Computed values

We ran DFT (PBEsol) on cubic potassium metaniobate (-1.5% equibiaxial strain in (110)) and found that its mean atomic volume is 12.6 Å3/atom. In experiments on unstrained KNbO3 (P4mm), the volume is 12.98 Å³/atom (diffraction).
We ran RPBE on rhombohedral BiFeO3 (space group R3c) (-1.5% biaxial strain in the (0001) plane) (remark: not the ground state) and found that its mean density of states in a window of roughly ±0.2 eV centred on E_F is 0.587 states/eV per atom, its spin polarisation in the vicinity of the Fermi level is -53.43 % and its highest spin moment of any atom is 3.238 Bohr magnetons. Measurements on BiFeO3 (R3c) find an ordered moment of 3.9 μB (for Fe, give or take 0.2, including the spin that spreads onto neighbouring oxygen, at 5 K, by inelastic neutron scattering, on a single crystal).
We ran PBE+D3 on KNa3In2Al2 (space group P-4m2) (+1% uniaxial strain along [110]) and found that its mean density of states in a window of roughly ±0.2 eV centred on E_F is 0.201 states/eV per atom.
We ran PBE+D3(BJ) on hexagonal TaPt3S6Te2 (space group No. 187) and found that its mass per unit volume is 8.698 g/cc, its mean nearest-neighbor separation is 2.518 angstrom, its lattice constant a is 3.457 angstrom, its c is 22.39 angstrom and its mean bond length between the Pt site and its 6 nearest neighbours is 2.538 angstrom.
When monoclinic In2AuSb3 (space group No. 8) (Cm configuration) is calculated with DFT (PBEsol), the formation enthalpy is 0.05 eV/atom.
When perovskite potassium metatantalate (biaxially strained by -3.6% in the (001) plane, cell otherwise fixed) is calculated with DFT (PBEsol), the minimum optical phonon frequency ω_min at the Γ point (imaginary modes negative) is -142.3 1/cm, the ⟨ε_∞⟩ is 5.404, the orientationally averaged refractive index in the long-wavelength limit is 2.325 and the n_e − n_o is 0.018. As measured, unstrained KTaO3 (Pm-3m) has an electronic permittivity of 4.592. As measured, unstrained KTaO3 (cubic perovskite, Pm-3m) has a refractive index of 2.24 (at 633 nm, 298 K).
We ran LDA (VWN) on ZrNiGe2 (space group Pmc21) and found that its mean density of states in a window of roughly ±0.2 eV centred on E_F is 0.570 states/eV per atom.
When monoclinic Zn4SiS6 (space group No. 9) is calculated with AM05, the hole effective mass (harmonic mean over directions) is 0.657 m_0.
When monoclinic TiPtP2Cl2 (space group No. 10) is calculated with MACE-MPA-0 (machine-learned potential), the formation enthalpy is -0.47 eV/atom.
We ran r2SCAN meta-GGA on monoclinic TaNbAsP (space group No. 8) (under uniaxial strain of +2.4% in the [010] direction, other dimensions fixed) and found that its mean nearest-neighbor separation is 2.575 angstrom, its minimum first-shell coordination distance d_min of P is 2.530 angstrom and its distance from P to its farthest first-shell neighbor is 2.588 angstrom.
When a free-standing 2D crystal of ordered Ge0.5Sn0.5Se2 (under an in-plane biaxial strain of +2.4%) is calculated with PET-OMAD-S (machine-learned potential), the strain energy is 11.56 meV per atom and the average in-plane stress (tensile positive) is 1.819 N/m.
When beta-platinic oxide (space group No. 58) is calculated with DFT (PBE), the calculated band gap E_g is 0.52 eV. In experiments on PtO2 (P-3m1), the band gap is 1.3 eV (film, optical).